Calculated properties

WSeTe (P-3m1, No. 164) (ε_biax = -1% in the (0001) plane) was studied in SevenNet-0+D3(BJ) (machine-learned potential) (remark: without LO-TO splitting), where its top optical phonon equals 241 cm-1.
Within AM05, Lu2Si3N4O3 (P-42_1m, No. 113) is found to have a mean electron mass of 0.47 m_e.
Within SevenNet-l3i5 (machine-learned potential), Pb2Pt (P31m, No. 157) is found to have an energy of formation of -0.17 eV/atom.
L12 SnPt3 was studied in DFT-PBEsol (remark: without LO-TO splitting), where its top optical phonon equals 176 cm-1.
Within PBE0@PBE, Zr2SrBaO6 (P4/mmm, No. 123) is found to have a calculated smallest direct gap of 6.166 eV.
Within DFT-PBE, K2CuF4 (C2/m) (on the lattice of K2AgF4) is found to have a mean distance to the nearest neighbour of 2.262 Å and a mean distance from the Cu site to its 2 nearest neighbours of 1.884 Å.
NbYO4 (I-4m2, No. 119) was studied in HSE06@PBE, where its calculated band gap equals 3.83 eV. Experiment gives NbYO4 (C2/c) a band gap of 4.1 eV (powder, absorption edge and luminescence excitation).
Within DFT-PBEsol, cubic TaBiBa2O6 (ε_biax = +0.5% in the (110) plane) is found to have an energy relative to the unstrained cell of 0.448 meV/atom and a mean in-plane stress, positive in tension of 1.060 GPa.